{"formula": "ullmannite-type IrSbS", "xc": "r2SCAN+rVV10", "V/N [A^3/atom]": 18.5, "observed": "IrSbS (Pca21): volume = 18.23 Å³/atom (diffraction)"}
{"formula": "1T-SiTe2", "sg": "P-3m1", "xc": "optB86b-vdW", "V/N [A^3/atom]": 27.6}
{"formula": "monoclinic SnPbZn12Nd4Ge4", "sg": "Pm, No. 6", "xc": "DFT-r2SCAN", "V/N [A^3/atom]": 19.6}
{"formula": "tetragonal ZnAgPd2", "sg": "P4/mmm, No. 123", "xc": "DFT-r2SCAN", "V/N [A^3/atom]": 15.0}
{"formula": "rhombohedral In3TlTe5", "sg": "R32, No. 155", "xc": "r2SCAN+rVV10", "V/N [A^3/atom]": 35.7}
{"formula": "rhombohedral Tl2O (dithallium oxide)", "sg": "R-3m, No. 166", "xc": "DFT-r2SCAN", "V/N [A^3/atom]": 23.8}
{"formula": "tetragonal NbZrC2", "sg": "P4/mmm, No. 123", "xc": "DFT-r2SCAN", "V/N [A^3/atom]": 12.1}
{"formula": "α-Be17Ti2", "xc": "DFT-r2SCAN", "V/N [A^3/atom]": 8.8}
{"formula": "monoclinic RaAs2O6", "sg": "C2, No. 5", "xc": "r2SCAN+rVV10", "V/N [A^3/atom]": 15.2}
{"formula": "rhombohedral OsFePb2O6", "sg": "R3, No. 146", "xc": "DFT-HSE06", "V/N [A^3/atom]": 12.5}
{"formula": "tetragonal BeLiNaF4", "sg": "I-4, No. 82", "xc": "DFT-r2SCAN", "V/N [A^3/atom]": 11.0}
{"formula": "tetragonal MnPaC2", "sg": "P4/nmm, No. 129", "xc": "DFT-r2SCAN", "V/N [A^3/atom]": 11.8}
{"formula": "LiBeSb", "sg": "P63mc", "xc": "r2SCAN+rVV10", "V/N [A^3/atom]": 16.8, "observed": "volume = 16.78 Å³/atom (diffraction)"}
{"formula": "rhombohedral Ar2CrF10", "sg": "R-3m, No. 166", "xc": "r2SCAN+rVV10", "V/N [A^3/atom]": 16.4}
{"formula": "orthorhombic MgYB4", "sg": "Cmmm, No. 65", "xc": "DFT-r2SCAN", "V/N [A^3/atom]": 10.8}
{"formula": "hexagonal RbHf6O2C3N6F15", "sg": "P-6m2, No. 187", "xc": "r2SCANh", "V/N [A^3/atom]": 15.9}
{"formula": "cubic ScLu3O6", "sg": "Ia-3, No. 206", "xc": "DFT-r2SCAN", "V/N [A^3/atom]": 13.4}
{"formula": "orthorhombic gadolinium orthoaluminate", "xc": "DFT-r2SCAN", "V/N [A^3/atom]": 10.4, "observed": "volume = 10.38 Å³/atom (295 K, diffraction)"}
{"formula": "rhombohedral LiInO2 (lithium indate)", "sg": "R-3m, No. 166", "xc": "DFT-HSE06", "V/N [A^3/atom]": 10.9}
{"formula": "tetragonal ordered In0.2Al0.8P", "sg": "I-4, No. 82", "xc": "DFT-HSE06", "V/N [A^3/atom]": 21.4}
{"formula": "NaBiTe2", "sg": "R-3m", "xc": "r2SCAN+rVV10", "V/N [A^3/atom]": 32.3}
{"formula": "Ir2SnGe", "sg": "Pmmn", "xc": "DFT-r2SCAN", "V/N [A^3/atom]": 17.6}
{"formula": "MgSn4Te5", "sg": "I4/m", "xc": "r2SCAN+rVV10", "V/N [A^3/atom]": 30.7}
{"formula": "orthorhombic PtSrSb2", "sg": "Cmcm, No. 63", "xc": "r2SCAN+rVV10", "V/N [A^3/atom]": 26.6}